According to hybrid DFT (HSE06), Si3P4 (P63) has a calculated lowest direct band-gap energy E_dir of 1.266 eV.

At the optB88-vdW level, 3R-MoS2 (R3m) shows a calculated lowest direct band-gap energy E_dir of 1.662 eV.

According to hybrid DFT (HSE06), Al2NP (P3m1) (+1% biaxial strain in the (0001) plane) has a calculated lowest direct band-gap energy E_dir of 0.290 eV.

According to hybrid DFT (HSE06), Al2AsSb (P-4m2) (-1% uniaxial strain along [100]) has a calculated lowest direct band-gap energy E_dir of 1.355 eV.

At the GW (G0W0@LDA) level, zinc-blende GaP (F-43m) shows a calculated lowest direct band-gap energy E_dir of 2.305 eV. In experiments on it, the smallest direct gap is 2.78 eV (zincblende, 300 K).

At the HSE06@PBE level, rutile hafnium dioxide shows a calculated lowest direct band-gap energy E_dir of 5.822 eV. Experimentally, HfO2 (monoclinic, P21/c) has a smallest direct gap of 5.61 eV (powder, 300 K, diffuse reflectance).

At the hybrid DFT (HSE06) level, ScAlSi2O7 (C2) (+0.75% biaxial strain in the (100) plane) shows a calculated lowest direct band-gap energy E_dir of 6.533 eV.

According to DFT-LDA, hexagonal cadmium(II) telluride (+1% biaxial strain in the (0001) plane, other dimensions held) has a calculated lowest direct band-gap energy E_dir of 0.487 eV. In experiments on CdTe (P63mc), the band gap is 1.47 eV (film, UV-Vis absorption).

At the GW (G0W0@PBE) level, HfZrO4 (hafnium zirconate) (P4/mmm) shows a calculated lowest direct band-gap energy E_dir of 4.882 eV.

According to DFT (r2SCAN), W3MoO12 (I4mm) has a calculated lowest direct band-gap energy E_dir of 0.700 eV.

At the DFT (PBEsol) level, Ca2NI (R-3m) (-3% uniaxial strain along [11-20], other dimensions held) shows a calculated lowest direct band-gap energy E_dir of 2.257 eV.

According to hybrid DFT (HSE06), Se (elemental selenium) (P3121) (+2% biaxial strain in the (0001) plane) has a calculated lowest direct band-gap energy E_dir of 1.427 eV. Experiment gives unstrained Se (P3221) a smallest direct gap of 1.95 eV (at an unstated temperature).

At the LAK level, P2O5 (phosphorus(V) oxide) (Fdd2) shows a calculated lowest direct band-gap energy E_dir of 6.517 eV.

According to hybrid DFT (HSE06), anatase TiO2 (I41/amd) (at 2 GPa) has a calculated lowest direct band-gap energy E_dir of 3.925 eV. When TiO2 (anatase, I41/amd) at ambient pressure is measured, the smallest direct gap is 3.98 eV (experiment quoted from earlier work).

At the DFT (PBEsol) level, ferroelectric orthorhombic zirconium oxide shows a calculated lowest direct band-gap energy E_dir of 3.973 eV. When ZrO2 (monoclinic, P21/c) is measured, the smallest direct gap is 5.3 eV (electron energy loss spectroscopy).

At the revTPSS level, gamma-cuprous bromide shows a calculated lowest direct band-gap energy E_dir of 0.559 eV. In the lab, it shows a band gap of 2.94 eV (cubic, 300 K, direct).

According to HSE06@PBE, InGaPAs (Pm) (+2.4% biaxial strain in the (100) plane) has a calculated lowest direct band-gap energy E_dir of 0.966 eV.

At the PW91 level, 2H delafossite copper indium oxide shows a calculated lowest direct band-gap energy E_dir of 0.603 eV.

According to DFT (PBEsol), α-tungstic oxide (P4/nmm) has a calculated lowest direct band-gap energy E_dir of 0.553 eV. Measurements on WO3 (P21/c) find a smallest direct gap of 3.5 eV (direct optical gap, photoelectrochemical).

According to GW (G0W0@PBEsol), MgZnO2 (P3m1) (-0.75% biaxial strain in the (0001) plane) has a calculated lowest direct band-gap energy E_dir of 3.606 eV. In experiments on MgZnO2 (alloy, P63mc), the band gap is 4.5 eV (film).

According to PBE+D3(BJ), SiS2 (silicon(IV) sulfide) (P6222) has a calculated lowest direct band-gap energy E_dir of 1.853 eV.

At the HSE06@PBE level, In2Ga3N5 (C2) shows a calculated lowest direct band-gap energy E_dir of 1.744 eV. When In2Ga3N5 (alloy, P63mc) is measured, the band gap is 2.05 eV (film, optical transmission).

At the LDA (VWN) level, Al3GaN4 (Pm-3m) (at 6 GPa) shows a calculated lowest direct band-gap energy E_dir of 2.033 eV. In the lab, Al0.75Ga0.25N (alloy, wurtzite, P63mc) shows a band gap of 5.25 eV (film, 300 K, deep-UV photoluminescence).

At the rev-vdW-DF2 level, ScInAlN3 (P-3m1) shows a calculated lowest direct band-gap energy E_dir of 1.427 eV.